First-principles data

Task: estimate the DFT-r2SCAN result for Sc$_2$Sr$_3$O$_6$ (I4/mmm) ((001)-plane biaxial strain: -1.2%).
Answer: lattice constant a 4.008 Å, lattice constant c 20.24 Å, density 4.584 g/cm³, mean distance to the nearest neighbour 2.134 Å, shortest distance from Sr to its first shell of neighbours 2.420 Å and longest distance from Sr to its first shell of neighbours 2.603 Å

Q: What does HISS give for Mg2GeO4 (Fd-3m) (+1.5% uniaxial strain along [001])?
A: The volume is 9.9 Å³ per atom.
As measured, unstrained Mg2GeO4 (Fd-3m) has a volume of 10.01 Å³/atom (diffraction).

Task: estimate the DFT-r2SCAN result for Al$_4$YLi (P-3m1).
Answer: density of states within about 0.4 eV of the Fermi level 0.391 states/eV per atom

Task: estimate the PET-OMAD-S (machine-learned potential) result for In$_2$AgSr (R3m).
Answer: volume 27.6 Å³ per atom

Task: estimate the r2SCAN+D3(BJ) result for GeP (germanium monophosphide) (C2/m).
Answer: volume 21.7 Å³ per atom

Q: What does DFT-PBEsol give for Zr$_2$Hf$_3$Sc (P-62m)?
A: The bulk modulus is 99 GPa.

Task: estimate the DFT-HSE06 result for HgCdSSe (P3m1).
Answer: volume 27.5 Å³ per atom

Q: What does optB88-vdW give for Al$_4$AuPt$_5$Ca$_2$ (Cmmm) (under uniaxial strain of +1.5% in the [001] direction) (remark: doubtful)?
A: The density of states within about 0.4 eV of the Fermi level is 0.325 states/eV per atom and the energy relative to the unstrained cell is 2.637 meV/atom.

Task: estimate the DFT-r2SCAN result for Na2Mg2SbAs (P4/nmm) (2 + 2 superlattice).
Answer: mean lattice thermal conductivity at 300 K 1.785 W/(m K), lattice thermal conductivity across the c axis at 300 K 2.252 W/(m K), lattice thermal conductivity along the c axis at 300 K 0.852 W/(m K) and mean lattice thermal conductivity at 300 K with a single isotope of each element 1.843 W/(m K)

Q: What does DFT (LDA) give for LiTlO (R-3m) (remark: doubtful)?
A: The hole mass (harmonic mean over directions) is 0.806 m_e.

Q: What does DFT-r2SCAN give for TiHf$_2$Al (P4/mmm) (remark: without LO-TO splitting)?
A: The top optical phonon is 282 cm⁻¹.

Task: estimate the LC-ωPBE result for Mn$_2$LiNaCs$_2$Te$_4$ (C222) (remark: not the ground state).
Answer: highest zone-centre vibration of the computed cell 346.4 cm⁻¹ and largest spin moment on one atom 4.687 μB